DFT results

Crystal; Symmetry; System; Method; Result; lab value
GeZnO2; P4mm; at 6 GPa; r2SCAN+rVV10; calculated band gap 1.34 eV; -
rutile manganese(IV) oxide; -; +2.4% biaxial strain in the (001) plane, other dimensions held; GGA-PBEsol; "mean distance to the nearest neighbour 1.881 Å; shortest distance from O to its first shell of neighbours 1.881 Å; longest distance from O to its first shell of neighbours 1.925 Å"; -
tetragonal perovskite barium metatitanate; -; +1.2% biaxial strain in the (110) plane; GW (G0W0@PBEsol); calculated smallest direct gap 3.923 eV; unstrained BaTiO3 (tetragonal, P4mm): smallest direct gap = 3.05 eV (single crystal, 298 K, from k^2 extrapolation, optical absorption edge)
GaAl2BN4; Pmm2; -; vdW-DF-C09; hole mass (harmonic mean over directions) 2.193 m_e; -
Ga3AlO6; Cm; at 6 GPa; GFN1-xTB (tight binding); volume 10.6 Å³/atom; -
matlockite-type SrFCl; P4/nmm; -; GGA-PBE; "lattice constant a 4.166 Å; lattice constant c 7.057 Å; density 3.852 g/cm³; mean distance to the nearest neighbour 2.721 Å"; a = 4.126, c = 6.958 Å (diffraction)
ordered Ta5Ge1.5Si1.5; Fmm2; +2% uniaxial strain along [100], other dimensions held; r2SCAN meta-GGA; "mean distance to the nearest neighbour 2.613 Å; shortest distance from Ta to its first shell of neighbours 2.571 Å; longest distance from Ta to its first shell of neighbours 3.210 Å"; -
HfSi3O8; Pmm2; -; MACE-MPA-0 (machine-learned potential); volume 9.2 Å³/atom; -